Computed values

Calculations on C$_6$CoCu$_3$N$_6$ (No. 162) with r2SCAN (remark: doubtful: two programs disagree under PBEsol) yield a lattice parameter a of 6.457 Å, a unit cell dimension c of 7.038 Å and a mean Cu-site bond distance (CN = 2) of 1.800 Å. In the lab, it shows a = 6.909, c = 6.708 Å (trigonal Ag3[Co(CN)6] type, 300 K, synchrotron powder XRD).
With HSE06+D3(BJ), we obtain for C$_2$F$_3$N (No. 14) (under 1.5 GPa) a calculated E$_g$^dir of 8.638 eV.
Calculations on Re3Si (Pm-3n) with PBEsol yield a lowest zone-centre optic mode frequency (negative when imaginary) of -65.81 1/cm.
With HSEsol, we obtain for InGa4AlP6 (Pmm2) a strong-absorption onset (α = 10 μm⁻¹) of 3.144 eV, a reflectance (589 nm) of 28.05 %, an index of refraction n for 589 nm light of 3.252, an extinction coefficient at 589 nm of 0.001, an index of refraction n for 193 nm light of 1.965 and an extinction coefficient at 193 nm of 2.697.
Calculations on FePd2Au (R-3m) with optPBE-vdW yield a DOS within ~0.2 eV of E$_F$ of 0.697 states/eV per atom, a mean magnitude of the group velocity on the Fermi surface of 4.649 10⁵ m/s, a spin polarisation near the Fermi level of -58.24 % and a largest local magnetic moment (spin contribution) of 3.031 μ_B.
Calculations on Cr$_2$Ti$_3$ (No. 139) with PBEsol yield a calculated E$_g$ of 0.00 eV.
With r2SCAN, we obtain for Hf$_4$NiPd$_7$Zn$_4$ (No. 215) (keeping the Hf$_4$NiPd$_7$Sn$_4$ lattice) an average nearest-neighbor distance ⟨d$_{NN}$⟩ of 2.791 Å and a mean Zn-site bond distance (CN = 14) of 3.012 Å.
Calculations on HfS$_6$SnW (No. 156) with rev-vdW-DF2 yield a V/N of 20.8 Å^3/atom.
With PBEsol+D3(BJ)-ATM, we obtain for GaVZn (No. 194) (under 6 GPa) a DOS within ~0.2 eV of E$_F$ of 0.604 states/eV per atom, a spin polarisation near the Fermi level of 39.70 %, a largest local magnetic moment (spin contribution) of 0.873 μ_B, a MCA energy (positive for easy-axis anisotropy) of -0.067 meV/atom, a MAE per unit volume (positive for easy-axis anisotropy) of -0.830 MJ/m³ and a μ$_{orb}$ of the most magnetic element of -0.013 μ_B.
With r²SCAN-L, we obtain for Ag$_5$TaZn$_4$ (No. 123) a DOS within ~0.2 eV of E$_F$ of 0.393 states/eV per atom.
With mBJ, we obtain for ordered SnS$_{1.5}$Se$_{0.5}$ (No. 2) (biaxial ε$_∥$ = -1.2%, (001) plane) a calculated E$_g$ of 1.47 eV.
Calculations on LaNiO$_3$ (No. 167) with HSE06 yield a V/N of 11.0 Å^3/atom. When it is measured, the volume is 11.25 Å³/atom (diffraction).
With HSE06, we obtain for CuCNS (P63mc) (-1.5% uniaxial strain along [11-20]) a calculated E$_g$ of 3.45 eV. Measurements on unstrained CuCNS (P63mc) find a band gap of 3.6 eV.
Calculations on NaCl-type barium monosulfide (biaxial ε$_∥$ = +0.8%, (111) plane) with MACE-MPA-0 (machine-learned potential) yield an E$_{strained}$ − E$_{unstrained}$ of 1.029 meV/atom and an average in-plane stress (σ$_{xx}$ + σ$_{yy}$)/2 (tensile > 0) of 0.607 GPa.
With mTASK, we obtain for C$_8$H$_6$N$_2$O$_2$Se$_4$ (No. 2) ((100) plane strained biaxially by +1.6%, remaining dimensions unchanged) (remark: doubtful) an electron band mass of 0.98 m_e.
With PBEsol, we obtain for Ag$_4$AlSc$_5$ (No. 123) (biaxial ε$_∥$ = -0.75%, (100) plane) a V/N of 19.2 Å^3/atom.
Calculations on NbW3Se7Te (P3m1) (+3% uniaxial strain along [1-100], other dimensions held) with r²SCAN+D3(BJ) yield a DOS within ~0.4 eV of E$_F$ of 0.235 states/eV per atom, an E$_{strained}$ − E$_{unstrained}$ of 9.431 meV/atom and an axial stress under uniaxial loading (tensile positive) of 4.713 GPa.
Calculations on Ga2In2P3As (Cmm2) (P1 order) with PET-OMAD-S (machine-learned potential) yield an energy relative to the Cmm2 ordering of -0.243 meV/atom.
With MACE-MPA-0 (machine-learned potential), we obtain for Bi$_2$MgO$_6$ (No. 136) a formation energy of -1.42 eV per atom.
Calculations on AlGa$_7$S$_3$Se$_5$ (No. 156) (under +6.75% shear between [1-100] and [11-20]) with HSE06+D3 yield a calculated E$_g$ of 1.84 eV.
With PBEsol, we obtain for CoIr$_2$PdSi$_2$ (No. 156) a V/N of 12.9 Å^3/atom.
With AM05, we obtain for RuSe$_6$Sr$_3$ (No. 167) (remark: doubtful: the average over energy may be far from the value at the Fermi level itself, and can even change the other way) a DOS within ~0.4 eV of E$_F$ of 0.688 states/eV per atom.
With r2SCAN, we obtain for Al$_5$Co$_2$Ni$_2$Pt (No. 99) (ordered, space group P4mm, 9% unlike pairs) a lattice parameter a of 2.843 Å, a unit cell dimension c of 14.91 Å, a density of 7.785 g/cc and an average nearest-neighbor distance ⟨d$_{NN}$⟩ of 2.481 Å.
With LDA, we obtain for Al$_6$NiTi (No. 12) (ordered, space group C2/m, 50% unlike pairs) a DOS within ~0.4 eV of E$_F$ of 0.445 states/eV per atom.